| Formula | Symmetry | experiment | Method | Bulk modulus [GPa] |
|---|---|---|---|---|
| Al₈P₂As₃Sb₃ | P3m1, trigonal | - | MACE-MPA-0 (machine-learned potential) | 71 |
| CuBiSbCl | P3m1, trigonal | - | PET-MAD-S 1.6+D3(BJ) (machine-learned potential) | 34 |
| GaAl2As3 | I-4m2 | - | PET-OMat-S (machine-learned potential) | 64 |
| Mg₂LaNbO₆ | C2/m, monoclinic | - | MACE-MPA-0 (machine-learned potential) | 119 |
| RuCo₃ | Cmc2₁, orthorhombic | - | SevenNet-0 (machine-learned potential) | 206 |
| w-boron nitride | - | bulk modulus = 375 GPa (wurtzite) | MACE-MPA-0 (machine-learned potential) | 401 |
| Ag | Fm-3m | bulk modulus = 101 GPa | r²SCAN | 104 |
| HfNbN2 | Cm | - | PET-MAD-S 1.6 (machine-learned potential) | 231 |
| Cr₃InN | Pm-3m, cubic | - | MACE-MPA-0 (machine-learned potential) | 122 |
| InTaC₂ | P6₃mc, hexagonal | - | PET-OMat-S+D3(BJ) (machine-learned potential) | 150 |
| InN | P63/mmc | InN (wurtzite, P63mc): bulk modulus = 139 GPa (from measured elastic constants) | PBEsol | 168 |
| cesium hexafluorotitanate(IV) (Cs₂TiF₆) | P-3m1, trigonal | - | PBE | 18 |